Computed values

hybrid DFT (HSE06) predicts that CuIn₄Sb (C2/m, #12) (on the lattice of AgIn4Sb) has a calculated band gap of 0.00 eV.
DFT-LDA predicts that Pt₂InZn (Pmmm, #47) (remark: doubtful) has a mean Fermi velocity of 8.909 10⁵ m/s.
hybrid DFT (HSE06) predicts that InGaAl₂P₄ (Amm2, #38) has a calculated smallest direct gap of 2.196 eV.
DFT (PBEsol) predicts that face-centered cubic Ti has a volume of 16.6 Å³ per atom. In the lab, Ti (P63/mmc) shows a volume of 17.64 Å³/atom (diffraction).
DFT (PBEsol) gives NaInO₂ (R3m, #160) a lowest optical phonon at the zone centre (negative if imaginary) of 112.7 cm⁻¹, a mean lattice thermal conductivity at 300 K of 9.434 W/(m K), a lattice thermal conductivity across the c axis at 300 K of 11.66 W/(m K) and a mean lattice thermal conductivity at 300 K with a single isotope of each element of 9.440 W/(m K).
HSE06+D3(BJ) gives MgPb2I6 (C2/m) (+3% uniaxial strain along [010]) a calculated smallest direct gap of 3.265 eV, an energy relative to the unstrained cell of 2.582 meV/atom and a uniaxial stress, positive in tension of 0.717 GPa.
r2SCAN+D3(BJ) predicts that HfSnPt₂Se₈ (P2/m, #10) (+2.4% uniaxial strain along [100]) has an energy relative to the unstrained cell of 4.136 meV/atom and a uniaxial stress, positive in tension of 2.347 GPa.
DFT (r2SCAN) gives Zr3S4Te2 (P-3m1) (+0.5% biaxial strain in the (0001) plane) a density of states within about 0.2 eV of the Fermi level of 0.192 states/eV per atom.
DFT (r2SCAN) gives TmZn₂ (Imma, #74) (remark: doubtful) a formation energy of -0.41 eV per atom.
hybrid DFT (HSE06) gives γ'-MoC a lowest optical phonon at the zone centre (negative if imaginary) of 156.4 cm⁻¹.
DFT (PBEsol) gives SrCa₂LiN (P4/mmm, #123) (on the lattice of SrCa2AgN) a density of states within about 0.2 eV of the Fermi level of 0.699 states/eV per atom, a Drude plasma energy (mean over directions) of 3.246 eV, a Drude plasma energy (in the basal plane) of 3.228 eV, a Drude plasma energy (along c) of 3.281 eV, a resistivity times mean free path, ρλ (mean over directions) of 18.09 10⁻¹⁶ Ω m² and a resistivity times mean free path, ρλ (in the basal plane) of 18.52 10⁻¹⁶ Ω m².
hybrid DFT (HSE06) predicts that Sc4Se3STe2 (C2) (on the lattice of Y4Se3STe2) has a calculated band gap of 2.16 eV.
DFT-LDA predicts that MoAu₆Al (P4/mmm, #123) (remark: not the ground state) has a calculated band gap of 0.00 eV.
DFT (PBEsol) gives Zn₄VPN₆ (Cm, #8) a transverse speed of sound in a polycrystal of 3.789 km/s and an elastic Debye temperature of 569.7 K.
MACE-MPA-0 (machine-learned potential) gives InGa₂BSb₄ (Pm, #6) (+1% biaxial strain in the (001) plane) a lowest optical phonon at the zone centre (negative if imaginary) of 37.47 cm⁻¹.
SOGGA11 gives ZnTl₂SnP₄ (I-42m, #121) a highest zone-centre vibration of the computed cell of 317.8 cm⁻¹.
r2SCAN+rVV10 gives MgGeS₂ (P6₃mc, #186) (remark: without LO-TO splitting) a highest zone-center phonon frequency of 391 cm⁻¹.
DFT (PBEsol) gives Ti₄RhCu (P4/mmm, #123) (remark: without LO-TO splitting) a highest zone-center phonon frequency of 327 cm⁻¹.
hybrid DFT (HSE06) gives Pd₃In (Pm-3m, #221) (-1% uniaxial strain along [001]) a volume of 16.0 Å³ per atom.
DFT-LDA predicts that RhPt (P4/mmm, #123) (remark: doubtful) has a mean Fermi velocity of 4.050 10⁵ m/s.
hybrid DFT (HSE06) gives GeSi₂C₂Sn (P3m1, #156) (+3.6% shear strain between [1-100] and [11-20]) a density of states within about 0.2 eV of the Fermi level of 0.095 states/eV per atom.
hybrid DFT (HSE06) gives Ca2MgRu2 (Immm) a volume of 21.9 Å³ per atom.
SevenNet-l3i5 (machine-learned potential) gives BaSiF (R-3m) a bulk modulus of 41 GPa.
DFT (PBEsol) gives Nb₄V₃WAl₄ (P2/m, #10) a density of states within about 0.4 eV of the Fermi level of 0.827 states/eV per atom, a shear modulus (Hill average) of 86.35 GPa, a Young's modulus (Hill average) of 223.1 GPa, a highest zone-centre vibration of the computed cell of 513.2 cm⁻¹, an energy of mixing from NbVAl and NbWAl in the Imma structure of -6.483 meV/atom and a Poisson's ratio (Hill average) of 0.292.
PET-OMat-S (machine-learned potential) gives Ba₂InSn₃ (Cm, #8) a lowest optical phonon at the zone centre (negative if imaginary) of 44.18 cm⁻¹.
DFT (PBEsol) predicts that Ti₂TaAu (Ama2, #40) (on the lattice of Ti2VAu) (remark: doubtful: the average over energy may be far from the value at the Fermi level itself, and can even change the other way) has a density of states within about 0.2 eV of the Fermi level of 0.627 states/eV per atom.
DFT (PBEsol) predicts that wurtzite-stannite Ag₂ZnSiS₄ (-2% biaxial strain in the (001) plane) has an energy relative to the unstrained cell of 5.796 meV/atom and a mean in-plane stress, positive in tension of -2.317 GPa.
hybrid DFT (HSE06) gives B₃N₂Sb (P-4m2, #115) a calculated band gap of 0.00 eV.
DFT (PBEsol) gives InGaAlP₃ (P6₃mc, #186) a calculated band gap of 1.01 eV.
hybrid DFT (HSE06) gives AsGa₃N₄ (R3m, #160) (remark: doubtful) a calculated smallest direct gap of 0.561 eV.
DSH predicts that MgIn2Te4 (I-42m) has a calculated band gap of 1.77 eV.
LDA (VWN) gives AlSnTe₃ (P-31m, #162) (+1% biaxial strain in the (0001) plane) a calculated band gap of 0.24 eV.